Formula & Space group & Method & Remark & Average volume per atom [A^3/atom] & experimental value \\
\hline
LuTi$_2$Ir$_2$ & Fmmm & SevenNet-0 (machine-learned potential) & doubtful: it relaxed to a cell whose proportions differ from the given one's by over 8% & 18.6 & - \\
Pd6CuAs & I4/mmm & r2SCAN+rVV10 & - & 14.3 & - \\
cubic calcium metagermanate perovskite & - & HISS & - & 10.2 & CaGeO3 (Pnma): volume 10.32 Å³/atom (diffraction) \\
Ca$_4$Zn$_3$In & Fmmm & r2SCAN meta-GGA & - & 25.6 & - \\
CdHg$_2$Se$_3$ & Cmc2$_1$ & vdW-DF2 & - & 31.9 & - \\
Zr$_2$Ag$_3$ & P4/nmm & r2SCAN meta-GGA & - & 19.3 & - \\
Ti$_2$Sn & I4/mmm & r2SCAN meta-GGA & - & 18.2 & Ti2Sn (P63/mmc): volume 17.81 Å³/atom (diffraction) \\
Pt$_4$PdZn$_5$ & P4/mmm & PET-MAD-S 1.6 (machine-learned potential) & - & 14.1 & - \\
AlSiP & Cm & PET-OMat-S (machine-learned potential) & - & 20.8 & - \\
Y8CoAgAu & Cm & r2SCAN meta-GGA & - & 26.6 & - \\
ZrTiV$_3$Ir & R3m & DFT (PBEsol) & - & 15.3 & - \\
LaCePt8In2 & P-4m2 & r2SCAN+rVV10 & - & 18.5 & - \\
Ni$_2$Cu$_3$AlIn$_4$ & Cm & DFT (PBEsol) & - & 15.7 & - \\
BaNi$_2$Si & R-3m & r2SCAN meta-GGA & - & 19.7 & - \\
La$_4$As$_3$N & Pm-3m & MACE-MPA-0 (machine-learned potential) & - & 27.3 & - \\
TaPtSi & P2$_1$/m & r2SCAN meta-GGA & - & 15.4 & - \\